Computed values

PBEsol run on cubic Zn2Y in Fd-3m finished: heat of formation = -0.36 eV/atom [experimental value: Zn2Y (Imma): formation enthalpy -143.8 kJ/mol (powder, 298 K, zinc vapour pressure by dew point)]
r2SCAN run on tetragonal ordered Zn0.5Cd0.5S in I-42d finished: heat of formation = -0.91 eV/atom
PET-OMat-S (machine-learned potential) run on Sc3Bi2 in R-3m finished: heat of formation = -0.44 eV/atom
r2SCAN+rVV10 run on trigonal NbReSe2Te2 in P3m1 finished: heat of formation = -0.37 eV/atom